{"formula": "BaGaAlTe4", "sg": "P4/nbm", "case": "(100) slab", "xc": "RPBE", "remark": "relaxed again to a volume 10% larger than its try's", "E_ads(H) from RPBE [eV]": 1.30}
{"formula": "Sr8Y3Cu8GaNb4O32", "sg": "Imm2", "xc": "r²SCAN", "mean atomic volume [Å3/atom]": 12.2}
{"formula": "ordered Cd0.5Zn0.5S", "sg": "P-4m2", "case": "Cu on the Zn site", "xc": "the study of a defect (r2SCAN, against HSE06's band edges)", "energy of formation of the defect with the Fermi energy at the gap centre, in the growth limit that favours it [eV]": 0.45}
{"formula": "Sr2V3O9", "sg": "Cc", "case": "element: V", "xc": "PBEsol+U+V", "mean U_LR [eV]": 6.32, "metal–ligand Hubbard ⟨V⟩ (LR) [eV]": 1.48, "d-orbital contribution to the valence band maximum from PBEsol+U+V [%]": 14}
{"formula": "MgVO3", "sg": "P-1", "xc": "r²SCAN", "magnetic moment per atom [μB/atom]": 0.00}
{"formula": "Ca2TiO4", "sg": "Pbam", "xc": "HSE06", "calculated minimum vertical gap between the valence and conduction bands [eV]": 4.34}
{"formula": "ordered Mg0.75Cd0.25Se", "sg": "Pmn21", "xc": "r²SCAN", "G [GPa]": 17, "E-modulus [GPa]": 45}
{"formula": "xenotime YPO4", "sg": "I41/amd", "xc": "HSE06", "magnetic moment per atom [μB/atom]": 0.00}
{"formula": "Na32Mn7TiO32", "sg": "P1", "xc": "r2SCAN+U", "remark": "the magnetic order is undecided", "maximum magnetic moment on an individual atom [μ_B]": 2.38, "magnetization [T]": 0.25, "FM stabilisation energy against the most favourable competing order [meV per magnetic atom]": 0.0}
{"formula": "Sc7As2Te2", "sg": "Imm2", "case": "(031) slab", "xc": "r2SCAN+rVV10", "surface energy σ [J/m2]": 1.14}
{"formula": "ScZn2Ge2", "sg": "P-3m1", "xc": "r²SCAN", "G [GPa]": 25, "E-modulus [GPa]": 69}
{"formula": "Sr3Cu2Sc2O5S2", "sg": "I4/mmm", "xc": "r²SCAN", "calculated band gap [eV]": 2.26, "expt.": "band gap = 3.14 eV (undoped)"}
{"formula": "BiInO4", "sg": "P2/c", "xc": "G₀W₀@r2SCAN (with r2SCAN's spin-orbit coupling added)", "calculated spin-orbit-corrected G0W0 minimum direct gap [eV]": 1.17, "calculated ΔEg (direct minus fundamental, SOC-corrected G0W0) [eV]": 0.02}
{"formula": "TeSeO4", "sg": "Ima2", "xc": "HSE06", "calculated minimum vertical gap between the valence and conduction bands [eV]": 4.31}
{"formula": "LiCaMgSiN3", "sg": "C2/m", "xc": "r2SCAN+rVV10", "E_form [eV atom⁻¹]": -1.25}
{"formula": "Zr2V3Si4", "sg": "P21/c", "case": "(101) slab", "xc": "r²SCAN", "surface energy σ [J/m2]": 2.49}
{"formula": "Sr4Al6O12S", "sg": "I-43m", "xc": "an estimate of Ce³⁺'s light (PBEsol ΔSCF and a learned potential's force constants, scaled to measurement)", "estimated photon energy of 5d → 4f emission from trivalent cerium [eV]": 3.79}
{"formula": "Y3ZrO6", "sg": "R3", "case": "no spin", "xc": "r²SCAN", "volumetric mass density [g/cm^3]": 5.22, "cohesion energy [eV atom⁻¹]": 7.20}
{"formula": "Mg2Cu3Zn", "sg": "P63/mmc", "xc": "r²SCAN", "bulk modulus B [GPa]": 98}
{"formula": "Ce2Ni12P7", "sg": "P-6", "xc": "r²SCAN", "remark": "the magnetic order is undecided", "maximum magnetic moment on an individual atom [μ_B]": 0.62, "magnetization [T]": 0.06, "Fermi-level spin polarization magnitude [%]": 16, "FM stabilisation energy against the most favourable competing order [meV per magnetic atom]": 2}
{"formula": "SnSi7", "sg": "P-43m", "case": "(100) surface", "xc": "r²SCAN", "surface energy σ [J/m2]": 1.36}
{"formula": "FePt2", "sg": "I4/mmm", "xc": "r²SCAN", "maximum magnetic moment on an individual atom [μ_B]": 3.34, "magnetization [T]": 1.05, "Fermi-level spin polarization magnitude [%]": 41, "FM stabilisation energy against the most favourable competing order [meV per magnetic atom]": 14}
{"formula": "HgCd3S4", "sg": "P-43m", "case": "Cu on Cd's site", "xc": "r2SCAN+rVV10, against HSE06's band edges", "acceptor CTL w.r.t. VBM [eV]": 0.84, "deepest defect level measured from the nearest band edge [eV]": 0.83, "peak emission energy Eem of the defect [eV]": 0.62, "classical capture barrier height in the configuration coordinate diagram [eV]": 0.45}
{"formula": "Y3GeN2", "sg": "P63/mmc", "xc": "r²SCAN", "volumetric mass density [g/cm^3]": 5.76, "E_hull (compound itself excluded from the hull) [meV per atom]": 106, "cohesion energy [eV atom⁻¹]": 5.83, "total density of states (TDOS) at EF [per eV per atom]": 0.17}
{"formula": "14H-SiC", "case": "Be interstitial", "xc": "r2SCAN, against HSE06's band edges", "deepest defect level measured from the nearest band edge [eV]": 0.24}
{"formula": "Co3Ir", "sg": "Pm-3m", "case": "isolated Cr impurity", "xc": "r²SCAN", "solution enthalpy ΔH_sol of chromium [eV]": -0.04, "solution energy of Cr at the solubility limit [eV]": 1.08, "lattice volume change per dissolved chromium atom [Å³]": 0.5}
{"formula": "Gd3SnO", "sg": "Pm-3m", "xc": "r²SCAN", "magnetic moment per atom [μB/atom]": 0.00}
{"formula": "SiSe2", "sg": "P21/c", "case": "(100) surface", "xc": "r2SCAN+rVV10", "surface energy σ [J/m2]": 0.14}
{"formula": "Ba2LaInSe5", "sg": "Cmc21", "xc": "r2SCAN+rVV10", "mean atomic volume [Å3/atom]": 30.9}
{"formula": "Ca2Zn17", "sg": "R-3m", "xc": "r²SCAN", "magnetic moment per atom [μB/atom]": 0.00}
{"formula": "Sm2Rh2Cu", "sg": "Immm", "xc": "r2SCAN+rVV10", "remark": "4f moments left out", "magnetic moment per atom [μB/atom]": 0.00}
{"formula": "C11b MoSi2", "case": "(101) slab", "xc": "r2SCAN+rVV10", "WF [eV]": 5.13, "expt.": "MoSi2 (I4/mmm): work function = 4.5 eV"}